Q: What does r2SCAN+D3(BJ) give for Tl2GeTe in I-42d, #122?
A: The volume per atom is 35 Å^3/atom.

Task: estimate the optB88-vdW result for GeBi2S2Te2 in Pmm2, #25.
Answer: volume per atom 32 Å^3/atom

Q: What does PET-OMat-S (machine-learned potential) give for ordered PdIrSi0.75Ge0.25 in I4mm, #107?
A: The volume per atom is 15 Å^3/atom.

Task: estimate the rev-vdW-DF2 result for Hf3SnS5Se3 in P3m1.
Answer: volume per atom 23 Å^3/atom

Q: What does optPBE-vdW give for Ti6Ga2C in Fm-3m, #225?
A: The volume per atom is 15 Å^3/atom.

Q: What does SevenNet-0 (machine-learned potential) give for B2Al2NP3 in P3m1?
A: The volume per atom is 14 Å^3/atom.

Q: What does PBEsol give for In2SnC in P6_3/mmc, #194?
A: The volume per atom is 19 Å^3/atom.

Task: estimate the SevenNet-0 (machine-learned potential) result for CoPd3Fe3 in R3m, #160.
Answer: volume per atom 13 Å^3/atom

Q: What does MS1 give for hexagonal MoP (+1% biaxial strain in the (11-20) plane)?
A: The volume per atom is 15 Å^3/atom.
In experiments on unstrained MoP (P-6m2), the volume is 14.35 Å³/atom (diffraction).

Q: What does rev-vdW-DF2 give for Au2InGa2 in P6_3/mmc, #194 (+3% uniaxial strain along [0001])?
A: The volume per atom is 21 Å^3/atom.

Task: estimate the PBEsol result for Ba2Pd3O5 in Cmmm, #65.
Answer: volume per atom 16 Å^3/atom

Q: What does WC give for Nb3MoC2N2 in P3m1?
A: The volume per atom is 10 Å^3/atom.

Task: estimate the HSE06+D3 result for ZrPtS4 in P2/m, #10 (+1% uniaxial strain along [001]).
Answer: volume per atom 21 Å^3/atom

Q: What does MACE-MPA-0 (machine-learned potential) give for ordered Sn0.0625Ge0.125Si0.8125 in P-42m, #111?
A: The volume per atom is 22 Å^3/atom.

Q: What does PBEsol give for ZnTe in Pnma?
A: The volume per atom is 29 Å^3/atom.
Experimentally, ZnTe (F-43m) has a volume of 28.22 Å³/atom (diffraction).

Task: estimate the PET-OMAD-S (machine-learned potential) result for YPd5Se in P4/mmm, #123.
Answer: volume per atom 17 Å^3/atom

Task: estimate the PET-OMat-S (machine-learned potential) result for Na2SnI4 in Cmmm.
Answer: volume per atom 40 Å^3/atom

Q: What does HSE06 give for La3RuSn in Pm-3m?
A: The volume per atom is 32 Å^3/atom.

Q: What does SCAN give for D022 NbPd3 in I4/mmm, #139 (-1.2% biaxial strain in the (001) plane)?
A: The volume per atom is 15 Å^3/atom.
As measured, unstrained NbPd3 (I4/mmm) has a volume of 15.01 Å³/atom (diffraction).

Q: What does PBEsol give for NaGaCl3Br in Cm, #8 (-2.4% uniaxial strain along [010])?
A: The volume per atom is 29 Å^3/atom.

Task: estimate the PBEsol result for CsCu2P in I41/amd (at 0.5 GPa).
Answer: volume per atom 29 Å^3/atom

Task: estimate the optPBE-vdW result for NiAg2Sn4 in C2/m, #12.
Answer: volume per atom 22 Å^3/atom

Task: estimate the SevenNet-0 (machine-learned potential) result for Sn2GePb in I-42d, #122.
Answer: volume per atom 36 Å^3/atom

Q: What does r2SCAN+rVV10 give for VPt2S6 in P-3m1, #164?
A: The volume per atom is 19 Å^3/atom.